* CaMnTa2N4 (space group Cmcm): hybrid DFT (HSE06) theoretical energy gap 0.00 eV
* CeEuF6 (space group Amm2): hybrid DFT (HSE06) theoretical energy gap 0.19 eV
* Ca4Pd4As3 (space group C2/c): hybrid DFT (HSE06) theoretical energy gap 0.00 eV
* monoclinic C₁₂H₁₅BN₂ (space group P2₁/m): hybrid DFT (HSE06) theoretical energy gap 3.99 eV
* Cs2RuBr6 (space group Fm-3m): hybrid DFT (HSE06) theoretical energy gap 1.59 eV
* monoclinic V₃O₇ (space group P2₁): hybrid DFT (HSE06) theoretical energy gap 1.90 eV
* tetragonal CsKSnI₄ (space group I4mm): r2SCAN+rVV10 theoretical energy gap 0.98 eV
* Li3Y3PaS8 (space group R-3m): hybrid DFT (HSE06) theoretical energy gap 1.47 eV
* trigonal GeSb₄S₇ (space group P3̄m1): hybrid DFT (HSE06) theoretical energy gap 0.79 eV
* monoclinic Ba₂Cu(AsO₄)₂ (space group C2/m): r2SCAN+U theoretical energy gap 2.52 eV
* orthorhombic BaCN₂ (space group Pnma): DFT (r2SCAN) theoretical energy gap 3.61 eV
* monoclinic C₁₈H₁₂N₂NiS₂ (space group P2₁/c): hybrid DFT (HSE06) theoretical energy gap 1.68 eV
* monoclinic Cs₂(NH₃)H₂ (space group Cm): hybrid DFT (HSE06) theoretical energy gap 3.91 eV
* monoclinic Sr₄SbAsBr₂ (space group P2/m): hybrid DFT (HSE06) theoretical energy gap 1.62 eV
* monoclinic Cu₃Ga₂(SeO₃)₆ (space group P2₁/c): hybrid DFT (HSE06) theoretical energy gap 3.36 eV
* monoclinic C₁₀H₁₀Br₂Cl₄CuN₂ (space group C2/c): hybrid DFT (HSE06) theoretical energy gap 2.99 eV
* tetragonal ZrFe₄B₂ (space group P4₂/mnm): DFT (r2SCAN) theoretical energy gap 0.00 eV
* trigonal Na₂CeF₆ (space group P321): hybrid DFT (HSE06) theoretical energy gap 4.45 eV
* monoclinic Ag₃(PF₆)Br₂ (space group C2/m): hybrid DFT (HSE06) theoretical energy gap 3.20 eV
* RbCrIO6 (space group C2): hybrid DFT (HSE06) theoretical energy gap 2.95 eV
* rhombohedral Ca₂NdBiO₆ (space group R3): hybrid DFT (HSE06) (remark: 4f levels left out) theoretical energy gap 3.66 eV
* tetragonal NiCu₁₂Zn₃ (space group P4/mmm): DFT (r2SCAN) theoretical energy gap 0.00 eV
* orthorhombic SrB₄Se₇ (space group Pmn2₁): hybrid DFT (HSE06) theoretical energy gap 3.16 eV
* cubic Sr₂CrReO₆ (space group Fm3̄m): r2SCAN+U theoretical energy gap 0.00 eV [experimental value: Sr2CrReO6 (Fm-3m): band gap 0.21 eV (film, optical absorption and electrical transport)]
* triclinic LiVO(PO₄) (space group P1̄): hybrid DFT (HSE06) theoretical energy gap 3.21 eV
* RbMgIn2Cl5 (space group Immm): hybrid DFT (HSE06) theoretical energy gap 3.94 eV
* monoclinic CuSiF₆·4H₂O (space group P2₁/c): hybrid DFT (HSE06) theoretical energy gap 5.11 eV
* tetragonal PtCrSnO₆ (space group P4₂nm): hybrid DFT (HSE06) theoretical energy gap 1.58 eV
* tetragonal Sr₃ScSn₁₂ (space group P4/mmm): DFT (r2SCAN) theoretical energy gap 0.00 eV
* cubic CuF₃ (space group Im3̄): hybrid DFT (HSE06) theoretical energy gap 3.67 eV
* rhombohedral Nb₃Si(PO₄)₆ (space group R3): DFT (r2SCAN) theoretical energy gap 0.21 eV
* tetragonal Zr₂CuZn (space group P4/mmm): DFT (r2SCAN) theoretical energy gap 0.00 eV